| compound | symmetry | system | method | cell volume per atom [Å³ per atom] | experiment |
|---|---|---|---|---|---|
| ordered ScSe$_{0.5}$S$_{0.5}$ | R3m, #160 | - | DFT-LDA | 18.0 | - |
| N$_2$O | Pnma, #62 | pressure: 1 GPa | r2SCAN+D3(BJ) | 13.6 | - |
| PtTe | R$\bar{3}$m, #166 | ε$_{biax}$ = +1.6% in the (0001) plane | rVV10 | 24.7 | unstrained PtTe (R-3m): volume = 22.65 Å³/atom (diffraction) |
| Ta2VFeCo2 | C2/m | - | GGA-PBEsol | 12.8 | - |
| ordered Pt$_2$Si$_{0.5}$Ge$_{0.5}$ | Imma, #74 | - | vdW-DF3-opt2 | 15.5 | - |
| Sc$_3$Zn$_2$Ga | P$\bar{3}$m1, #164 | ε$_{biax}$ = -0.8% in the (0001) plane | r²SCAN | 18.3 | - |
| RbYO2 | R-3m | - | WC | 16.8 | - |
| L12 Fe$_3$Ga | - | ε$_{biax}$ = +1% in the (001) plane | GGA-PBEsol | 11.7 | unstrained Fe3Ga (Pm-3m): volume = 12.45 Å³/atom (diffraction) |